Calculated properties

compound, space group, case, functional, remark, result, measured
trigonal CuGe₂SnO₅, P3m1, -, rev-vdW-DF2, -, a-axis length 3.173 Å; lattice parameter c 15.23 Å; density ρ 5.096 g/cm^3; ⟨d_NN⟩ 2.021 Å; minimum first-shell distance around Sn 2.097 Å; maximum first-shell Sn–neighbour separation r_max 2.115 Å, -
Cd5Hg3Te8, Pm, +3% biaxial strain in the (010) plane, DFT (LDA), -, mean in-plane stress (negative in compression) 1.994 GPa, -
cubic ordered Cd₀.₇₅Zn₀.₂₅Te, P4̄3m, -, Stillinger-Weber (force field), -, bulk modulus B_0 45 GPa, -
rhombohedral SnSi₄CGe₄, R3m, -, PET-MAD-S 1.6 (machine-learned potential), -, second-order elastic constant C44 42.41 GPa; Poisson's ratio (Voigt–Reuss–Hill average) 0.280; calculated Vickers hardness (empirical relation) 6.312 GPa; longitudinal wave speed c_L in a polycrystal 5.608 km s⁻¹; isotropic aggregate V_S 3.101 km s⁻¹; Debye temperature (elastic) 376.6 K, -
trigonal AlIn₅P₄As₂, P3m1, -, DFT (LDA), doubtful: it includes the strain energy of another functional's geometry, E_f -0.24 eV per atom, -
CoSn2, I4/mcm, -, DFT-r2SCAN, -, lowest q = 0 optical phonon frequency ν_opt (minus sign if imaginary) 98.74 cm-1, -
tetragonal Ta₂O₅, I4/mmm, under 7.5 GPa, MACE-MPA-0 (machine-learned potential), -, volume 18.0 Å³/atom, Ta2O5 (Pmmm) at ambient pressure: volume 12.73 Å³/atom (diffraction)
orthorhombic AlPS₄, P222, -, PBE+D3(BJ), -, energy per atom referenced to the P4̄2c structure 21.72 meV per atom, -
Y3GeN3O2, Fmm2, -, DFT-PBEsol, -, E_f -2.00 eV per atom, -
MgZnO2, P3m1, +2.4% uniaxial strain along [0001], DFT-PBE, -, a-axis length 3.277 Å; lattice parameter c 5.333 Å; density ρ 4.074 g/cm^3; ⟨d_NN⟩ 2.001 Å; minimum first-shell distance around Mg 1.987 Å; maximum first-shell Mg–neighbour separation r_max 2.015 Å, -
rhombohedral Al₇As₄Sb₃, R3m, "biaxial ε_∥ = -0.5%, (0001) plane", DFT (LDA), -, theoretical lowest direct bandgap 0.756 eV, -
β-Ge₃N₄, -, -, DFT-PBEsol, -, static ε_r 10.1, Ge3N4 (phase not stated): static permittivity 6.5 (film)
orthorhombic AlNi₂As, Pmn2₁, "biaxial ε_∥ = -0.8%, (001) plane", DFT-r2SCAN, -, theoretical bandgap energy 0.00 eV, -
In3N2Sb, I-4m2, -, MACE-MPA-0 (machine-learned potential), -, E_f 0.17 eV per atom, -
tetragonal ZnGeO₂, P4mm, -, rev-vdW-DF2, -, volume 15.0 Å³/atom, -
NiO, -, sheet, revPBE, -, N(E) within ~0.2 eV of E_F 0.639 states/eV per atom; spin polarisation of the electronic states near the Fermi level -46.48 %; largest single-site spin moment (m_max) 0.986 Bohr magnetons, -
hexagonal NiIrGe, P6₃/mmc, -, rSCAN, doubtful: it includes the strain energy of another functional's geometry, E_f -0.15 eV per atom, -
tetragonal Al₄CuPd, P4/mmm, -, PET-OMat-S (machine-learned potential), -, E_f -0.27 eV per atom, -
Li2NbTaO6, R3, -, DFT (LDA), -, E_f -2.94 eV per atom, -
orthorhombic Nb₃HfO₈, Cmmm, -, DFT-PBE, -, N(E) within ~0.4 eV of E_F 0.547 states/eV per atom, -
monoclinic GaInO₃, C2/m, "biaxial ε_∥ = +3%, (001) plane", PET-OMat-S+D3(BJ) (machine-learned potential), -, volume 13.1 Å³/atom, unstrained GaInO3 (P63/mmc): volume 11.42 Å³/atom (diffraction)
GaAlBi2, P-4m2, -2% uniaxial strain along [001], DFT-PBE, -, lowest q = 0 optical phonon frequency ν_opt (minus sign if imaginary) 33.73 cm-1, -
M'-TaYO₄, -, -, DFT-PBEsol, -, volume 12.1 Å³/atom, volume 12.22 Å³/atom (diffraction)
tetragonal Fe₃Pd₂, I4/mmm, -, EAM (force field), without LO-TO splitting, maximum zone-center phonon frequency (no LO-TO splitting) 270 cm-1, -